Task: estimate the GGA-PBE result for InAuSb2 (#156).
Answer: lowest zone-center optical phonon frequency (negative if imaginary) 26.88 1/cm

Task: estimate the PET-MAD-S 1.6 (machine-learned potential) result for ReGe2 (C2/m).
Answer: volume per atom 16 Å3/atom

Task: estimate the LDA result for Cd3Zn2S5 (#139).
Answer: volume per atom 18 Å3/atom

Task: estimate the GGA-PBE result for TaNi3 (#59) (uniaxially strained by +1.5% along [001]).
Answer: near-Fermi-level density of states (DOS, window half-width ≈ 0.2 eV) 0.625 states/eV per atom, strain energy 2.038 meV/atom and σ (uniaxial, tension positive) 3.651 GPa

Task: estimate the PW91 result for β-CuAlO2.
Answer: average electron effective mass 0.61 mₑ

Task: estimate the RPBE+D3 result for Al4SeS3 (P3m1).
Answer: volume per atom 23 Å3/atom

Q: What does GGA-PBE give for beta-Li3Sb ((111) in-plane biaxial strain of -2.4%)?
A: The cell parameter a is 6.448 Å, the ρ_calc is 3.534 g/cm³, the nearest-neighbor distance averaged over all atoms is 2.776 Å, the smallest first-neighbour distance of lithium is 2.775 Å, the maximum first-shell bond length around lithium is 2.841 Å and the lattice strain perpendicular to the (111) planes is 0.072 %.
In experiments on unstrained Li3Sb (β, BiF3 type, Fm-3m), the density is 3.34 g/cm³ (X-ray density). In experiments on unstrained Li3Sb (β, cubic, Fm-3m), a = 6.56 Å.

Task: estimate the GGA-PBEsol result for antiperovskite Sc3InC.
Answer: aggregate compressional wave velocity VP 6.845 km/s, polycrystalline transverse sound velocity 4.298 km/s and θD from the mean sound velocity 534.7 K

Q: What does SevenNet-0 (machine-learned potential) give for LuTaO4 (#65)?
A: The bulk modulus B is 177 GPa.

Q: What does GGA-PBE give for MoPdGe (#129) (at the lattice parameters of IrPdGe)?
A: The product of resistivity and electron mean free path along the c direction is 12.70 10⁻¹⁶ Ω m².

Task: estimate the GGA-PBEsol result for SnSi5Ge5C (Cm).
Answer: volume per atom 20 Å3/atom

Task: estimate the LDA result for Pt4MgPb (#187) (at a pressure of 10 GPa).
Answer: calculated energy gap 0.0 eV

Task: estimate the GGA-PBEsol result for half-Heusler TiPtSn (#216) ((001) in-plane biaxial strain of +3%).
Answer: ρ_calc 10.02 g/cm³, nearest-neighbor distance averaged over all atoms 2.693 Å, smallest first-neighbour distance of titanium 2.693 Å, maximum first-shell bond length around titanium 2.693 Å and lattice strain perpendicular to the (001) planes -3.006 %

Q: What does GGA-PBE give for WS3 (#130) (remark: doubtful)?
A: The volume per atom is 28 Å3/atom.

Q: What does PBE0@PBE give for Ga2Al5As7 (#5) ((100) in-plane biaxial strain of +1.5%)?
A: The calculated minimum direct energy gap is 2.660 eV.

Q: What does WC give for Ti3Zn (#25) ((001) in-plane biaxial strain of +0.75%)?
A: The calculated energy gap is 0.0 eV.

Q: What does HSE give for TaVS8 (#89) (at the lattice parameters of TaNbS8) (remark: doubtful)?
A: The magnetic moment per atom is 0.2 Bohr magnetons per atom.

Task: estimate the GGA-PBE result for TmN (#225).
Answer: magnetic moment per atom 1.0 Bohr magnetons per atom

Q: What does LAK give for Hf2SnSiO8 (#119) ((001) in-plane biaxial strain of -1.5%)?
A: The average electron effective mass is 0.58 mₑ.

Q: What does GGA-PBE give for AuCuFe2P2 (P-4m2)?
A: The magnetic moment per atom is 0.6 Bohr magnetons per atom.

Task: estimate the LDA result for bcc Cs.
Answer: bulk modulus B 6 GPa
Experiment gives it a bulk modulus of 2 GPa (298 K, isothermal).

Q: What does rev-vdW-DF2 give for Sb (#221)?
A: The volume per atom is 30 Å3/atom.
In the lab, Sb (Pm-3m) shows a volume of 31.55 Å³/atom (diffraction).

Q: What does GGA-PBE give for AlB3N4 (#156) ((11-20) in-plane biaxial strain of -2%) (remark: doubtful)?
A: The directionally averaged hole effective mass (harmonic mean) is 1.014 mₑ.

Q: What does r²SCAN give for Sr2MoCrO6 (#2)?
A: The largest on-site spin moment is 2.650 Bohr magnetons.

Task: estimate the PBE+U result for Sr3Re2FeO9 (#186).
Answer: largest on-site spin moment 3.750 Bohr magnetons

Task: estimate the rev-vdW-DF2 result for SnGeS2 (Pmn21) (+1.8% shear strain between [001] and [100]).
Answer: nearest-neighbor distance averaged over all atoms 2.556 Å, smallest first-neighbour distance of tin 2.661 Å and maximum first-shell bond length around tin 2.670 Å

Task: estimate the HSE06@PBE result for CsCaI2Br (#47) ((001) in-plane biaxial strain of +2%).
Answer: calculated minimum direct energy gap 4.632 eV

Task: estimate the PBE0@PBE result for In4Te2SeS (#156) (P3m1 ordering, 0% unlike pairs).
Answer: calculated energy gap 1.2 eV

Q: What does SCAN give for WAs (#186) (remark: doubtful)?
A: The ⟨vF⟩ is 3.556 10⁵ m/s.

Q: What does PET-OMat-S (machine-learned potential) give for MgNiZn (#74) (at a pressure of 12 GPa)?
A: The volume per atom is 13 Å3/atom.

Task: estimate the GGA-PBEsol result for CaTiGa4 (#191).
Answer: volume per atom 18 Å3/atom

Task: estimate the GFN1-xTB (tight binding) result for SnSi11 (#5).
Answer: lowest zone-center optical phonon frequency (negative if imaginary) 78.38 1/cm